DFT results

Be4MnZn in F-43m by PET-OMat-S (machine-learned potential) (remark: without LO-TO splitting) -> ω_max(Γ) 784 1/cm
β-GaSe in P63/mmc, -2.25% biaxial strain in the (0001) plane, other dimensions held by PBE+D3(BJ) (remark: without LO-TO splitting) -> ω_max(Γ) 321 1/cm [observed: unstrained GaSe (hexagonal layered (beta), P63/mmc): highest zone-centre phonon = 306.4 cm⁻¹ (single crystal, Raman scattering)]
B1 zinc oxide, uniaxial strain ε = +2% along [110] by DFT (PBEsol) (remark: without LO-TO splitting) -> ω_max(Γ) 273 1/cm [observed: ZnO (P63mc): highest zone-centre phonon = 552 cm⁻¹ (the silent B1 mode, at 10 K, by inelastic neutron scattering, on a single crystal)]
tetragonal NbW4GeSi9 in I4mm, no. 107 by MACE-MPA-0 (machine-learned potential) (remark: without LO-TO splitting) -> ω_max(Γ) 406 1/cm
rhombohedral ordered Mg0.5Hg0.5Se in R3m, no. 160 by MACE-MPA-0 (machine-learned potential) (remark: without LO-TO splitting) -> ω_max(Γ) 262 1/cm
hexagonal rubidium selenide in P6_3/mmc, no. 194, pressure: 0.5 GPa by PET-OMAD-S (machine-learned potential) (remark: without LO-TO splitting) -> ω_max(Γ) 135 1/cm
monoclinic B5N2P2As in Cm, no. 8 by MACE-MPA-0 (machine-learned potential) (remark: without LO-TO splitting) -> ω_max(Γ) 710 1/cm
trigonal ordered Cd0.5Zn0.5Se in P3m1, no. 156, pressure: 6 GPa by DFT (PBEsol) (remark: without LO-TO splitting) -> ω_max(Γ) 241 1/cm
orthorhombic SnGe2SiO8 in Cmmm, no. 65 by DFT (PBEsol) (remark: without LO-TO splitting) -> ω_max(Γ) 833 1/cm
monoclinic Ti5SnN6 in C2/m, no. 12 by PET-MAD-S 1.6 (machine-learned potential) (remark: without LO-TO splitting) -> ω_max(Γ) 673 1/cm
trigonal Al5InSb6 in P31m, no. 157, (0001) plane strained biaxially by +2% by DFT (LDA) (remark: without LO-TO splitting) -> ω_max(Γ) 312 1/cm
hexagonal ordered In0.5Ga0.5S in P-6m2, no. 187 by PET-OMAD-S+D3(BJ) (machine-learned potential) (remark: without LO-TO splitting) -> ω_max(Γ) 337 1/cm
cristobalite-type boron arsenate in I-4, no. 82, (110) plane strained biaxially by -0.75% by DFT (PBEsol) (remark: without LO-TO splitting) -> ω_max(Γ) 941 1/cm
wurtzite aluminum nitride by DFT (PBE) (remark: without LO-TO splitting) -> ω_max(Γ) 708 1/cm [observed: AlN (F-43m): highest zone-centre phonon = 646 cm⁻¹ (film, infrared spectroscopic ellipsometry)]
SnSiO3 in Cm by SevenNet-l3i5 (machine-learned potential) (remark: without LO-TO splitting) -> ω_max(Γ) 1061 1/cm
cubic VMn3N in Pm-3m, no. 221 by SevenNet-l3i5 (machine-learned potential) (remark: without LO-TO splitting) -> ω_max(Γ) 650 1/cm
orthorhombic magnesium silicon nitride in Pna2_1, no. 33, uniaxial strain ε = -1.2% along [010] by DFT (PBEsol) (remark: without LO-TO splitting) -> ω_max(Γ) 948 1/cm [observed: unstrained MgSiN2 (wurtzite-derived orthorhombic, Pna21): highest zone-centre phonon = 1026 cm⁻¹ (powder, Raman)]
NaZrS2 in R3m by DFT (LDA) (remark: without LO-TO splitting) -> ω_max(Γ) 355 1/cm
trigonal AuInSe2 in P3m1, no. 156 by MACE-MPA-0 (machine-learned potential) (remark: without LO-TO splitting) -> ω_max(Γ) 183 1/cm
tetragonal InLiSe in P4/mmm, no. 123 by MACE-MPA-0 (machine-learned potential) (remark: without LO-TO splitting) -> ω_max(Γ) 282 1/cm
cubic zirconium silicate in F-43m, no. 216 by DFT (PBEsol) (remark: without LO-TO splitting) -> ω_max(Γ) 1049 1/cm [observed: ZrSiO4 (zircon, tetragonal, I41/amd): highest zone-centre phonon = 1008 cm⁻¹ (Raman spectroscopy)]
ZrTaTi2Si4 in Pmmm by PET-OMat-S (machine-learned potential) (remark: without LO-TO splitting) -> ω_max(Γ) 377 1/cm
A15 Ti3Ir by DFT (r2SCAN) (remark: without LO-TO splitting) -> ω_max(Γ) 323 1/cm
B2 RuAl in Pm-3m, -4.5% uniaxial strain along [001], other dimensions held by PET-OMAD-S (machine-learned potential) (remark: without LO-TO splitting) -> ω_max(Γ) 351 1/cm
rhombohedral Cu3TeS3Cl in R3m, no. 160 by DFT (PBEsol) (remark: without LO-TO splitting) -> ω_max(Γ) 352 1/cm [observed: highest zone-centre phonon = 359 cm⁻¹ (powder, Raman)]
tetragonal germanium dioxide by PET-MAD-S 1.6 (machine-learned potential) (remark: without LO-TO splitting) -> ω_max(Γ) 841 1/cm [observed: highest zone-centre phonon = 870 cm⁻¹ (rutile, single crystal, B2g, Raman)]
Na3ScF2Br4 in I4/mmm by PET-MAD-S 1.6 (machine-learned potential) (remark: without LO-TO splitting) -> ω_max(Γ) 544 1/cm
tetragonal LaLuAl2O6 in I-42m, no. 121 by SevenNet-0 (machine-learned potential) (remark: without LO-TO splitting) -> ω_max(Γ) 739 1/cm
HfZrS4 in P-3m1, +4.5% biaxial strain in the (0001) plane, other dimensions held by DFT (LDA) (remark: without LO-TO splitting) -> ω_max(Γ) 314 1/cm
WSSe, freestanding sheet, -1% in-plane biaxial strain by GFN1-xTB (tight binding) (remark: without LO-TO splitting) -> ω_max(Γ) 427 1/cm
cubic zirconium monophosphide in Fm-3m, no. 225, pressure: 7.5 GPa by DFT (LDA) (remark: without LO-TO splitting) -> ω_max(Γ) 368 1/cm
ZnSiN2 in R3m, +1.6% biaxial strain in the (0001) plane, other dimensions held by PET-MAD-S 1.6+D3(BJ) (machine-learned potential) (remark: without LO-TO splitting) -> ω_max(Γ) 1005 1/cm